Simulation summary

Compound, Space group, Case, experimental value, Theory, Remark, Result
SrZn2, "P6/mmm, no. 191", -, SrZn2 (Imma): volume = 24.28 Å³/atom (diffraction), PET-OMAD-S (machine-learned potential), -, cell volume per atom 24.3 A^3/atom
delafossite CuAlO2, R-3m, "Ti substituting for Cu, 1 in 13", -, GGA-PBEsol, -, calculated maximum gap around the Fermi energy 1.093 eV; calculated HOMO-LUMO gap 0.000 eV
Ti4SnSiN2, "P-6m2, no. 187", "C-on-N substitution (C_N), site fraction 1/8", -, GGA-PBEsol, -, substitution energy 1.56 eV
(100) TaFePt2 surface, "I4/mmm, no. 139", film thickness 7.7 Å, -, GGA-PBEsol, -, work function 4.88 eV
(001) CdGa2GeO6 surface, "C2/c, no. 15", film thickness 5.2 Å, -, r²SCAN, -, surface formation energy 0.98 J/m²
TiNb2Ga2, -, "thin (100)-oriented layer, about 14 Å thick, orientation given in the ordered crystal's axes, with germanium in place of the outermost gallium", -, r²SCAN, -, magnetization M 0.21 Bohr magnetons per atom
RuB2, -, "(110) film, about 7 Å thick, with P for the outermost B", -, vdW-DF-C09, -, work function 5.10 eV
(110) Fe2Al surface, "I41/amd, no. 141", film thickness 3.8 Å, -, r2SCAN+rVV10, doubtful: it includes the strain energy of another functional's geometry, surface formation energy 2.48 J/m²
HfTi5N5, "C2/m, no. 12", "Zr-on-Ti substitution (Zr_Ti) (site 1 of 3), 20% Zr substitution", -, GGA-PBEsol, -, average DOS within approximately ±0.4 eV of the Fermi level 0.427 states/eV per atom
(101) Ga2SnBi2 surface, "I4/mmm, no. 139", film thickness 7.5 Å, -, HSE, -, work function 4.08 eV
AgInSn3, C2/m, "(001) surface, 5.8 Å film", -, GGA-PBEsol, -, surface formation energy 0.43 J/m²
Zr2PtGa2, "P4/mbm, no. 127", -, -, MACE-MPA-0 (machine-learned potential), -, Voigt–Reuss–Hill shear modulus 67.25 GPa; Young's modulus (Voigt–Reuss–Hill average) 172.5 GPa; elastic stiffness constant C11 188.8 GPa; elastic stiffness constant C12 110.8 GPa; elastic stiffness constant C13 101.7 GPa; elastic stiffness constant C33 185.0 GPa
Ba2Se3S, "P1, no. 1", -, -, GGA-PBEsol, "doubtful: differences from other cells or methods may come from unequal k-meshes, smearings or other settings", calculated maximum gap around the Fermi energy 0.316 eV; calculated HOMO-LUMO gap 0.316 eV
(001) rock-salt CdO surface, -, film thickness 21.2 Å, "bulk CdO (cubic, Fm-3m): smallest direct gap = 2.27 eV", HSE, -, calculated minimum direct energy gap 2.240 eV
(100) Sc5SiTe4 surface, "I4/m, no. 87", film thickness 4.5 Å, -, HSE, doubtful: it includes the strain energy of another functional's geometry, surface formation energy 0.79 J/m²
IrSn, "P-3m1, no. 164", "Fe-on-Sn substitution (Fe_Sn), site fraction 1/18", -, r2SCAN+rVV10, doubtful, substitution energy 1.99 eV
(010) CuSbS surface, "Pnma, no. 62", film thickness 7.9 Å, -, GGA-PBEsol, -, work function 4.80 eV
PtPd5As, "P4/mmm, no. 123", -, -, r2SCAN+SOC, -, average DOS within approximately ±0.4 eV of the Fermi level 0.715 states/eV per atom
WAl4, "Cm, no. 8", "Zr-on-W substitution (Zr_W) (11-fold site), site fraction 1/9", -, GGA-PBEsol, -, average DOS within approximately ±0.4 eV of the Fermi level 0.319 states/eV per atom
PbTe2, "I4/mcm, no. 140", -, -, rSCAN, -, average DOS within approximately ±0.4 eV of the Fermi level 0.118 states/eV per atom
K2MgH4, I4/mmm, -, -, r²SCAN, -, formation energy -0.35 eV/atom
Au2Cu, -, "thin (001)-oriented layer, approx. thickness 11 Å, Zn instead of the outermost Au", -, HSE, -, average DOS within approximately ±0.2 eV of the Fermi level 0.249 states/eV per atom
Ta2MoN3, "P-6m2, no. 187", "C-on-N substitution (C_N) (next to 6 Ta), site fraction 1/12", -, mBEEF, doubtful: it includes the strain energy of another functional's geometry, substitution energy 0.76 eV
(101) Zr4RuRh surface, "P4/mmm, no. 123", film thickness 15.6 Å, -, HSE, doubtful: it includes the strain energy of another functional's geometry, surface formation energy 2.08 J/m²
CuCdGaS3, Cm, "(010) surface, 7.7 Å film", -, HSE12s, -, calculated Eg 2.63 eV
(100) SrAuP surface, "I41md, no. 109", film thickness 4.3 Å, -, r²SCAN, -, calculated minimum direct energy gap 0.557 eV
MgAu2F8, P21/c, "Ag substituting for Mg, 1 in 4", -, HISS, doubtful, calculated maximum gap around the Fermi energy 3.559 eV
WO3, P63/mcm, "N substituting for O (next to 1 W), 1 in 18", -, r2SCAN+rVV10, -, substitution energy 4.97 eV
CuAu-type NbIr, -, "Ni-on-Nb substitution (Ni_Nb), site fraction 1/16", -, r²SCAN, -, average DOS within approximately ±0.4 eV of the Fermi level 0.717 states/eV per atom
SiC, "R3m, no. 160", -, "SiC (6H, P63mc): hole mass = 1 m_e", TASK, -, hole effective mass mh* harmonically averaged over directions 0.667 mₑ
TaRu2RhAl2, "P4mm, no. 99", -, -, DFT-LDA, -, average DOS within approximately ±0.4 eV of the Fermi level 0.588 states/eV per atom
(110) BiAsSe surface, "Pnma, no. 62", film thickness 3.5 Å, -, mBEEF, -, electron affinity χ 4.80 eV